SnSi3CGe3 (Pm) by MACE-MPA-0 (machine-learned potential) -> enthalpy of formation 0.26 eV/atom
SnSi$_{7}$ (P-4m2) by GGA-PBE -> unit-cell edge length a 3.966 Å, cell length c 11.27 Å
In5GaN3As3 (P31m), Ge substituting for In (3-fold site), 6.67% Ge by LDA -> near-Fermi-level density of states (DOS, window half-width ≈ 0.4 eV) 0.207 states/eV per atom
PtMoS$_{3}$Se (Pm), two-dimensional structure, number of layers: 2 by r2SCAN+rVV10 -> net spin moment 0.00 μB/atom
WTe$_{2}$ (Pmn2$_{1}$), two-dimensional structure, 1L nanosheet by LDA (remark: doubtful: it includes the strain energy of another functional's geometry) -> enthalpy of formation -0.07 eV/atom
V$_{2}$CO$_{2}$ (I-4m2), two-dimensional structure, number of layers: 3 by PBE+D3(BJ) -> energy of cleavage 0.46 J m-2
SnGeN$_{2}$ (010) (Ima2), 11.5 Å thick film by GGA-PBEsol -> ⟨d$_{NN}$⟩ 1.930 Å, slab thickness d between the centres of the outermost atoms 9.733 Å, minimum interatomic distance 1.755 Å
Mo$_{2}$WTaSi$_{8}$ (Pmmm), neutral O interstitial defect (O$_{\mathrm{i}}$), cell size N$_{atoms}$ = 24 by r²SCAN -> near-Fermi-level density of states (DOS, window half-width ≈ 0.4 eV) 0.185 states/eV per atom
3C-SiC (F-43m), (110) surface, 7.7 Å film, hydrogen-capped by HSE06@PBE -> computed min. direct gap 3.145 eV; vs experiment: bulk SiC (cubic, F-43m): smallest direct gap 6.0 eV (300 K)
B1 KCl, Na on the K site (Na$_{\mathrm{K}}$), 1-in-16 replacement by HSE06@PBE -> computed maximum gap around the Fermi energy 6.545 eV, computed E$_{LUMO}$ − E$_{HOMO}$ 6.545 eV; vs experiment: undoped KCl (Fm-3m): band gap 8.1 eV (threshold of recombination-luminescence excitation)
PtSnSe$_{4}$ (C2/m), two-dimensional structure, number of layers: 2 by PBE+D3(BJ) -> conduction band minimum below the vacuum level 4.80 eV
BiSbS$_{3}$ (P2$_{1}$/m) by r²SCAN (remark: doubtful: it includes the strain energy of another functional's geometry) -> enthalpy of formation -0.33 eV/atom
Ge$_{5}$Si$_{3}$C$_{2}$ (11-20) (R3m), 7.2 Å thick film by GGA-PBEsol -> computed band-gap energy 0.00 eV
4Hb-TaSe$_{2}$, two-dimensional structure, 1L nanosheet by PET-OMat-S (machine-learned potential) (remark: doubtful: it includes the strain energy of another functional's geometry) -> enthalpy of formation -0.79 eV/atom
AlInPSb (Pmm2), Ge on the P site (Ge$_{\mathrm{P}}$), 1-in-8 replacement by r2SCAN+D3(BJ) (remark: doubtful: it includes the strain energy of another functional's geometry) -> substitution energy E$_{sub}$ 1.31 eV
SnF$_{4}$ (I4/mmm), two-dimensional structure, 1L nanosheet by LDA -> ionization energy 10.93 eV
ScInS$_{3}$ (P6$_{3}$/mmc), neutral native In interstitial (In$_{\mathrm{i}}$), 30-atom supercell, elemental reference states by optB88-vdW (remark: doubtful: it includes the strain energy of another functional's geometry) -> formation energy 0.89 eV
GaSc$_{4}$N$_{5}$ (C2/m) by GGA-PBE -> conduction-band effective mass 0.30 m₀
Co$_{2}$TaZr$_{2}$Si$_{3}$ (Cmc2$_{1}$) by GGA-PBEsol -> unit-cell edge length a 3.733 Å, lattice constant b 9.871 Å, cell length c 12.64 Å
CdZnCa$_{10}$O$_{12}$ (C2/m) by r²SCAN (remark: doubtful) -> hole effective mass (harmonic mean over directions) 1.443 m₀
LiNaCO$_{3}$ (C2/m) by MACE-MPA-0+D3(BJ) (machine-learned potential) (remark: doubtful: the cell and its end members may not have kept one structure) -> alloy formation enthalpy from the C2/m parent compounds Na$_{2}$CO$_{3}$ and Li$_{2}$CO$_{3}$ 58.48 meV per atom
CoMnV$_{2}$ (110) (P4/mmm), 8.1 Å thick film by r²SCAN (remark: doubtful) -> vacuum work function 4.62 eV
In2Ga4SeS5, neutral S vacancy (site 1 of 5) in a sheet, 36-atom cell by r2SCAN+D3(BJ)-ATM (remark: doubtful) -> ionization energy 5.70 eV
RhSb$_{2}$Se$_{8}$ (P-1) by PET-OMAD-S (machine-learned potential) -> cell volume per atom 23.1 Å^3/atom
In$_{5}$Mg (10-10) (P-62m), 20.2 Å thick film by AM05 (remark: doubtful: it includes the strain energy of another functional's geometry) -> surface energy per unit area 0.44 J m-2
Hf$_{3}$Zr$_{3}$N$_{8}$ (Imm2), neutral missing Zr atom (v$_{\mathrm{Zr}}$) (6-fold site), 28-atom supercell, elemental reference states by BLYP (remark: doubtful: it includes the strain energy of another functional's geometry) -> formation energy 10.37 eV
GaCu$_{2}$ScO$_{4}$ (11-20) (P-3m1), 4.6 Å thick film by r²SCAN -> surface energy per unit area 1.20 J m-2
BiNbCl (P3m1) by PBE+D3(BJ) -> unit-cell edge length a 3.235 Å, cell length c 7.503 Å, volumetric mass density 8.237 g/cm^3, ⟨d$_{NN}$⟩ 2.697 Å, average interlayer spacing 7.503 Å
Mg$_{5}$S$_{3}$Se$_{2}$ (11-20) (R3m), 6.2 Å thick film by PBE+D3(BJ) -> computed min. direct gap 2.991 eV
vacancy-ordered double perovskite Cs2PbCl6 (Fm-3m), (111) surface, 12.5 Å film by r2SCAN+D3(BJ) -> conduction band minimum below the vacuum level 5.47 eV
Sc3In2N5 (C2/m) by GGA-PBEsol -> average distance d$_{avg}$ from In to the 6 nearest atoms 2.314 Å
tetragonal WSi$_{2}$ (110), 6.9 Å thick film by GGA-PBE -> surface energy per unit area 2.26 J m-2